First-principles data

With r2SCAN, we obtain for a (100)-oriented surface of ordered MoAs0.5P0.5 [Pmn21, #31] (slab thickness = 5.0 Å) (remark: doubtful: it includes the strain energy of another functional's geometry) a surface energy γ of 1.74 J m⁻².
With PW91, we obtain for a (100)-oriented surface of YAP (YAlO3) (slab thickness = 10.7 Å) a calculated min. direct gap of 3.630 eV.
Calculations on the (001) surface of Ru2Sb2TeS [P21] (12.0 Å film) with PBE yield a mean nearest-neighbour distance of 2.466 Å, a vertical distance between the film's topmost and bottommost nuclei of 10.99 Å and a smallest interatomic separation of 2.242 Å.
With PBE+D3(BJ), we obtain for a neutral native Sb interstitial (Sb_{i}) in Sb2Se2Te [R-3m, #166] (35 atoms/cell) a calculated highest occupied to lowest unoccupied eigenvalue gap of 0.000 eV.
Calculations on ZnSiO3 [C2/m, #12] with PBE+D3(BJ) yield a V/N of 9.6 A^3/atom. Experiment gives ZnSiO3 (C2/c) a volume of 11.05 Å³/atom (diffraction).
With PBE, we obtain for InGa6AlN8 [Pm] a calculated widest band gap in the vicinity of the Fermi level of 1.554 eV and a calculated highest occupied to lowest unoccupied eigenvalue gap of 1.554 eV.
Calculations on a (110)-oriented surface of ordered NiGe0.5Si0.5 [Pmm2, #25] (slab thickness = 6.8 Å) with PBEsol yield a mean nearest-neighbour distance of 2.331 Å, a vertical distance between the film's topmost and bottommost nuclei of 4.748 Å and a smallest interatomic separation of 2.279 Å.
With PW91, we obtain for a neutral vacant Ti site (Va_{Ti}) (next to 2 C and 4 N) in Ti2CN [P4/mmm, #123] (32-atom simulation cell, with respect to the elemental phases) (remark: doubtful: it includes the strain energy of another functional's geometry) a formation energy E_f of 5.16 eV.
With LDA, we obtain for alpha-VSO5 [P4/n] a maximum spin magnetic moment on a single atom of 1.108 μB.
Calculations on neutral N at an interstitial site (N_{i}) in tetragonal WSi2 [I4/mmm, #139] (27 atoms/cell) with PBEsol yield a N(E) within ~0.4 eV of EF of 0.154 states/eV per atom.
With PBE+D3(BJ), we obtain for Zn substituting for Ga (Zn_{Ga}) (site 2 of 4) in ordered GaSe0.75S0.25 [P3m1, #156] (+2% equibiaxial strain parallel to (0001), Zn doping level 6.25%) (remark: doubtful) a net spin magnetization integrated over the cell of 0.212 μB and a maximum spin magnetic moment on a single atom of 0.014 μB.
Calculations on a neutral vacant Re site (Va_{Re}) in Re3As2S3 [P-62m, #189] (24 atoms/cell) with PBE yield a N(E) within ~0.4 eV of EF of 0.557 states/eV per atom.